Calculated properties

1. SnGe3Si8 (Cm): PET-OMat-S (machine-learned potential) B0 74 GPa
2. Ti2YS4I (P4/mmm): MACE-MPA-0 (machine-learned potential) (remark: doubtful: it relaxed to a cell whose proportions differ from the given one's by over 8%) B0 57 GPa
3. Hf4Zr3TiS16 (P-3m1): MACE-MPA-0+D3(BJ) (machine-learned potential) B0 44 GPa
4. FeZrHf2Sc3Te2 (Amm2): MACE-MPA-0 (machine-learned potential) B0 80 GPa
5. BaSrRuO4 (I4mm): MACE-MPA-0 (machine-learned potential) B0 103 GPa
6. W2S3O3 (Fmmm): PET-MAD-S 1.6 (machine-learned potential) B0 158 GPa
7. Pb2SSe (Cm): PBE B0 28 GPa
8. NiCo5 (P2/m): MEAM (force field) B0 206 GPa
9. PtSnS4 (P2/m): MACE-MPA-0+D3(BJ) (machine-learned potential) B0 51 GPa
10. TiWO4 (I-4m2): PBE B0 176 GPa
11. Pt: CHGNet 0.3.0 (machine-learned potential) B0 237 GPa; vs experimental value: bulk modulus = 280.1 GPa (single crystal, adiabatic)
12. Ir2MoZrSi2 (Pmc2_1): PBEsol B0 250 GPa
13. ZnInGaTe4 (I-4): SevenNet-l3i5 (machine-learned potential) B0 28 GPa
14. V3Nb2TaN6 (Amm2): PET-OMAD-S (machine-learned potential) B0 309 GPa
15. Zn4SnSiO8 (F-43m): MACE-MPA-0+D3(BJ) (machine-learned potential) B0 168 GPa
16. WMoSe3S (P3m1): GFN1-xTB (tight binding) B0 53 GPa
17. Mg2Si2AsP3 (C2): PBEsol B0 72 GPa
18. Li8Se3S (Pm-3m): PBE B0 35 GPa
19. L10 PtPd (P4/mmm): PBE B0 210 GPa
20. Mg2Zn3S3Se2 (R3m): SevenNet-0 (machine-learned potential) B0 59 GPa
21. Mo3WCo2Ta3 (R3): MACE-MPA-0 (machine-learned potential) B0 210 GPa
22. Ga2In3As5 (Cm): PET-OMAD-S (machine-learned potential) B0 57 GPa
23. SnCs2Br3Cl3 (Fmm2): PET-OMat-S (machine-learned potential) B0 8 GPa
24. MoCrN2 (P3m1): SevenNet-0 (machine-learned potential) B0 311 GPa